{"compound": "Cd2SSe", "space_group": "#166", "method": "GGA-PBE", "remark": "doubtful", "DOS within ~0.2 eV of EF [states/eV per atom]": 0.109}
{"compound": "Cs2PtC2 (11-20) surface", "space_group": "#164", "system": "slab thickness = 5.8 Å", "method": "LAK", "remark": "doubtful: it includes the strain energy of another functional's geometry", "surface formation energy [J/m2]": 0.2}
{"compound": "β-Si3N4", "space_group": "P63/m", "system": "(0001) surface, 7.3 Å film", "method": "PBE+D3", "conduction band minimum below the vacuum level [eV]": 3.9, "experiment": "Si3N4 (amorphous): electron affinity 2.1 eV"}
{"compound": "LaNiBP", "space_group": "P4/nmm", "method": "GGA-PBE", "DOS within ~0.2 eV of EF [states/eV per atom]": 0.346}
{"compound": "antifluorite Be2B (311) surface", "system": "slab thickness = 11.0 Å", "method": "r²SCAN", "remark": "doubtful: it includes the strain energy of another functional's geometry", "surface formation energy [J/m2]": 3.1}
{"compound": "Rb2SnF6", "space_group": "#164", "method": "RPBE", "calculated lowest direct band-gap energy E_dir [eV]": 5.509}
{"compound": "Zn2SnGeO6", "space_group": "R3", "system": "Ga substituting for Ge, 1 in 4", "method": "GGA-PBE", "lattice parameter along the a axis [Å]": 5.224, "unit cell dimension c [Å]": 13.86, "average nearest-neighbor distance at the 6-coordinate dopant site [Å]": 2.020, "change in average atomic volume [%]": 0.718}
{"compound": "Sc2GaAlO6", "space_group": "#146", "method": "PBE+rVV10L", "me* [m₀]": 0.59}
{"compound": "TaNbN2 (10-10) surface", "space_group": "#164", "system": "slab thickness = 7.6 Å", "method": "GGA-PBE", "vacuum work function [eV]": 4.2}
{"compound": "Fe2SeTe", "space_group": "P-6m2", "method": "GGA-PBE", "magnetization M [μ_B/atom]": 1.1}
{"compound": "SiGe5N8", "space_group": "#6", "system": "neutral missing N atom (site 3 of 8), vs. pure elements, 28 atoms/cell", "method": "GGA-PBEsol", "energy of formation [eV]": 2.6}
{"compound": "CoMgCr4O8", "space_group": "#216", "system": "N at the O position (next to 1 Co and 3 Cr), with 6.25% nitrogen", "method": "GGA-PBEsol", "remark": "not the ground state; doubtful: the cell isn't fully relaxed", "calculated highest occupied to lowest unoccupied eigenvalue gap [eV]": 0.000}
{"compound": "TiSnGeSiO8", "space_group": "#1", "method": "r²SCAN", "me* [m₀]": 0.92}
{"compound": "L11 PtCu (10-10) surface", "system": "slab thickness = 4.7 Å", "method": "EAM (force field)", "surface formation energy [J/m2]": 2.6}
{"compound": "MgAl2N2 (11-20) surface", "space_group": "#166", "system": "slab thickness = 6.1 Å", "method": "DFT-LDA", "conduction band minimum below the vacuum level [eV]": 3.2}
{"compound": "zinc blende GaAs", "method": "GGA-PBE", "remark": "doubtful", "lattice parameter along the a axis [Å]": 5.745, "experiment": "a = 5.65 Å (300 K)"}
{"compound": "CaMg7Si4", "space_group": "P-43m", "system": "Bi substituting for Mg (site 1 of 3), 1 in 14", "method": "r²SCAN", "remark": "doubtful: it includes the strain energy of another functional's geometry", "substitutional energy [eV]": 1.8}
{"compound": "Si3CGe2", "space_group": "#156", "system": "Ga at the Si position (next to 3 C and 1 Ge), (0001) biaxial strain ε∥ = +2.25% (ordered-cell indexing), 16.7% Ga", "method": "DFT-LDA", "DOS within ~0.4 eV of EF [states/eV per atom]": 0.204}
{"compound": "SiSSe", "space_group": "#156", "system": "Sb at the Si position, 1 out of 9", "method": "MS2", "calculated maximum gap around the Fermi energy [eV]": 0.402, "calculated highest occupied to lowest unoccupied eigenvalue gap [eV]": 0.000}
{"compound": "alpha-PbO", "space_group": "P4/nmm", "method": "rev-vdW-DF2", "calculated lowest direct band-gap energy E_dir [eV]": 2.188, "experiment": "smallest direct gap 2.84 eV (300 K, optical absorption)"}
{"compound": "ThRhAl", "space_group": "#157", "method": "r²SCAN", "lattice parameter along the a axis [Å]": 7.163, "unit cell dimension c [Å]": 4.158}
{"compound": "Ba2PbHfO6", "space_group": "#123", "method": "GGA-PBE", "lattice parameter along the a axis [Å]": 6.029, "unit cell dimension c [Å]": 4.276}
{"compound": "Nb4AsP3", "space_group": "#5", "system": "neutral missing As atom, 32-atom simulation cell", "method": "GGA-PBE", "DOS within ~0.4 eV of EF [states/eV per atom]": 0.410}
{"compound": "lautite (CuAsS)", "space_group": "#62", "system": "neutral native Cu interstitial, 24-atom simulation cell", "method": "GGA-PBE", "DOS within ~0.4 eV of EF [states/eV per atom]": 0.172}
{"compound": "PbSn3O8", "space_group": "#65", "method": "SevenNet-0 (machine-learned potential)", "bulk modulus K [GPa]": 151}
{"compound": "Pb2Ge2Se3Te3", "space_group": "#8", "method": "optB88-vdW", "remark": "doubtful: it includes the strain energy of another functional's geometry", "formation energy from the elements [eV per atom]": -0.1}
{"compound": "Cu2ZrP2", "space_group": "#164", "method": "GGA-PBEsol", "lattice parameter along the a axis [Å]": 3.771, "unit cell dimension c [Å]": 6.081, "theoretical density [g/cm³]": 6.213, "average nearest-neighbor distance ⟨dNN⟩ [Å]": 2.349, "shortest interatomic contact [Å]": 2.270}
{"compound": "KYS2", "space_group": "#166", "method": "r²SCAN", "calculated lowest direct band-gap energy E_dir [eV]": 3.466}
{"compound": "Ni2GeSi (100) surface", "space_group": "#4", "system": "slab thickness = 13.7 Å", "method": "r²SCAN", "calculated Eg [eV]": 0.0}
{"compound": "TaMoN2", "system": "(10-10) film, about 7 Å thick, with P for the outermost N", "method": "GGA-PBEsol", "DOS within ~0.2 eV of EF [states/eV per atom]": 0.583}
{"compound": "L21 Ni2MnIn", "method": "GGA-PBE", "magnetization M [μ_B/atom]": 1.1, "experiment": "saturation moment per atom 1.11 μB (L21, spontaneous magnetisation at 4.2 or 5 K)"}
{"compound": "ZrTiSi4", "space_group": "F222", "method": "r²SCAN", "DOS within ~0.4 eV of EF [states/eV per atom]": 0.336}